Calculated properties

When a (111) slab of Rb2S (rubidium sulfide) (approx. thickness 9 Å, Cs instead of the outermost Rb) is calculated with PBEsol+SOC, the valence band maximum below the vacuum level is 2.53 eV.
We ran PBE+D3(BJ) on substitutional Ga in Au (#225) (with 3.7% gallium) (remark: doubtful: the k-mesh, or the interpolation on it, may be too coarse) and found that its N(E) within ~0.4 eV of E_F is 0.301 states/eV per atom.
When the pyrite PdSe2(010) surface (film thickness 9.4 Å) is calculated with DFT-PBE, the work function Φ is 4.80 eV. In the lab, PdSe2 (puckered pentagonal layered, Pbca) shows a work function of 4.88 eV (film, 20 layers, Kelvin probe force microscopy).
When Mg6TeSe5 (#157) is calculated with MACE-MPA-0 (machine-learned potential), the transverse sound velocity v_t of the polycrystalline aggregate is 2.269 km s⁻¹ and the θ_D^el is 249.0 K.
When the (10-10) facet of Cu-Zn compound Cu5Zn (#164) (film thickness 4.4 Å) is calculated with DFT-PBEsol, the average nearest-neighbor distance is 2.450 Å, the height difference between the highest and lowest nuclei in the film is 4.036 Å and the closest atom–atom distance is 2.426 Å.
We ran hybrid DFT (HSE06) on Li2SnN2 (lithium tin nitride) (#164) and found that its computed band gap is 3.19 eV.
We ran MACE-MPA-0+D3(BJ) (machine-learned potential) on a neutral Te-on-Sb antisite (site 2 of 3) in BiSb3Te6 (#8) (30-atom cell, chemical potentials of the pure elements) and found that its defect formation enthalpy ΔH_f is 0.63 eV.
We ran PBE+D3(BJ) on a sheet of HfSnSe4 (C2/m) (1 layer) and found that its valence band maximum below the vacuum level is 5.76 eV.
When a free-standing 2D crystal of InSbTe2Se is calculated with MACE-MPA-0 (machine-learned potential), the E_mix (reference: InSbTe3 and InSbSe3 sheets of the same type) is 21.18 meV atom⁻¹.
When a sheet of NbSe2 (P63/mmc) (4 layers) is calculated with PBE+D3(BJ), the N(E) within ~0.2 eV of E_F is 0.899 states/eV per atom.
We ran GLLB-SC on the (11-20) facet of CdZnTe2 (cadmium zinc telluride) (#156) (film thickness 4.5 Å) and found that its computed direct band gap is 3.977 eV.
We ran revPBE on the (110) facet of Co-Pt-Cu compound CoPt2Cu (#47) (film thickness 6.5 Å) and found that its net magnetic moment μ is 0.67 Bohr magnetons per atom.
When SnGe3Sb4 (P-3m1) is calculated with PET-OMAD-S (machine-learned potential), the enthalpy of formation is 0.12 eV atom⁻¹.
When As substituting for O (1-fold site) in CSiO4 (I41md) (1 in 16) is calculated with DFT-PBEsol, the total spin magnetic moment of the cell is 0.997 μB and the highest spin magnetic moment among all atomic sites is 0.264 μB.
We ran PBE+D3(BJ) on Bi2O2Te (#139) (remark: doubtful: it includes the strain energy of another functional's geometry) and found that its enthalpy of formation is -0.99 eV atom⁻¹.
When the (11-20) facet of SrTiNi2Sb2 (strontium titanium nickel antimonide) (#160) (film thickness 6.5 Å) is calculated with DFT-PBE, the specific surface energy is 1.05 J/m^2.